vdW-DF3-opt2 gives trigonal Ge3S4Te2 (P3m1) a DOS within ~0.2 eV of E_F of 0.453 states/eV per atom.

r2SCAN gives tetragonal Ni2PtPd (P4/mmm) a cell volume per atom of 13.0 Å^3/atom.

optB88-vdW predicts that orthorhombic ordered PbGe0.5Sn0.5 (Pmm2) (at 1.5 GPa) has a computed band gap E_g of 0.00 eV.

r2SCAN gives tetragonal Lu3Zn2Ga (P4/mmm) a bulk resistivity at room temperature of 28.9 micro-ohm cm.

HSE06 gives orthorhombic Cs3H2F (Immm) (+1.5% biaxial strain in the (001) plane, other dimensions held) a computed min. direct gap of 3.795 eV.

HISS gives hexagonal TiAgAl (P63/mmc) a computed band gap E_g of 0.00 eV.

MACE-MPA-0 (machine-learned potential) gives cubic ScFe4Au (F-43m) (remark: without LO-TO splitting) a top zone-centre optical mode of 225 cm⁻¹.

HSE06 predicts that orthorhombic Ga2AlNP2 (Imm2) has a computed band gap E_g of 1.20 eV.

PBEsol gives 3R beta-CuCNS (R3m) (+2% uniaxial strain along [11-20], other dimensions held) (remark: without LO-TO splitting) a top zone-centre optical mode of 2157 cm⁻¹. Experiment gives unstrained CuCNS (3-layer polytype, R3m) a highest zone-centre phonon of 2173 cm⁻¹ (powder, Raman).

PBEsol predicts that SbAsO4 (I41/a) has a ρ of 5.985 g/cm3, a ⟨d_NN⟩ of 1.831 Å, a unit-cell edge length a of 5.036 Å, a c lattice constant of 11.41 Å and an average distance from the Sb site to its 8 nearest neighbors of 2.391 Å.

vdW-DF2 predicts that monoclinic Li2InAlSe2S2 (C2) has a formation energy referenced to the I-4 phases of Li2InAlSe4 and Li2InAlS4 of 5.417 meV atom⁻¹.

HSE06 predicts that Hf2Sb (I4/mmm) has a DOS within ~0.2 eV of E_F of 0.686 states/eV per atom and a Fermi-surface average of v_F of 3.363 10⁵ m/s.

N12 predicts that Sr2SH2 (I4/mmm) (on the lattice of Ba2SH2) (remark: without LO-TO splitting) has a top zone-centre optical mode of 858 cm⁻¹.

r²SCAN-L gives monoclinic In2AlGaN3As (Pm) (remark: doubtful: it includes the strain energy of another functional's geometry) a formation energy referenced to the Pm phases of In2Al2N3As and In2Ga2N3As of -4.496 meV atom⁻¹.

PBEsol predicts that tetragonal KNaSe (P4/nmm) has a single-crystal elastic constant C33 of 37.04 GPa, a single-crystal elastic constant C44 of 11.64 GPa, a VRH Poisson's ratio of 0.264, an aggregate compressional wave velocity V_P of 3.727 km/s, a polycrystalline transverse sound velocity of 2.110 km/s and a Debye temperature from elastic constants of 229.1 K.

PBEsol predicts that orthorhombic SrAg2InGe (Imm2) has a lowest zone-centre optic mode frequency (negative when imaginary) of 61.41 cm⁻¹.

PBEsol predicts that tetragonal Ti4RuPd (P4/mmm) (remark: without LO-TO splitting) has a top zone-centre optical mode of 328 cm⁻¹.

PBEsol gives triclinic CuNbVO6 (P1) a ρ of 4.217 g/cm3, a ⟨d_NN⟩ of 1.793 Å, a unit-cell edge length a of 3.713 Å, a unit-cell edge length b of 4.982 Å, a c lattice constant of 6.836 Å and a V–neighbour distance averaged over the 5 closest atoms of 1.834 Å.

SG4 predicts that monoclinic Li2ZnBr3Cl (Cm) has a static k value of 5.2.

RPA@r²SCAN gives BaIBr (F-43m) a formation energy referenced to the Fm-3m phases of BaI2 and BaBr2 of 29.77 meV atom⁻¹.

HSE06+BSE gives wurtzite GaN (P63mc) (+4.5% shear strain between [0001] and [1-100]) a refractive index at 589 nm including excitonic effects of 2.465. When unstrained GaN (P63mc) is measured, the refractive index is 2.33.

SevenNet-l3i5 (machine-learned potential) gives CrRh (Pmma) a lowest zone-centre optic mode frequency (negative when imaginary) of 79.63 cm⁻¹.

GW (G0W0 from HSE06) predicts that MgSc2SnO6 (R3) has a computed min. direct gap of 6.444 eV.

PBEsol gives dolomite-type SrMgC2O6 (+1% biaxial strain in the (0001) plane) a static k value of 9.4.